First-principles data

With r2SCAN, we obtain for rhombohedral Ni1 O3 Ti1 in R3c, #161 (+2% equibiaxial strain in (0001)) a largest spin moment on one atom of 1.614 μB, an energy relative to the unstrained cell of 8.071 meV/atom and a mean in-plane stress, positive in tension of 6.661 GPa. As measured, unstrained Ni1 O3 Ti1 (R-3) has an ordered moment of 2.25 μB (powder, for Ni, neutron diffraction).
Calculations on quaternary Heusler CrFeCoGa in F-43m, #216 with LDA (remark: doubtful: the cells may be in different spin or electronic states, so their differences needn't come from the stated change) yield a largest spin moment on one atom of 1.478 μB.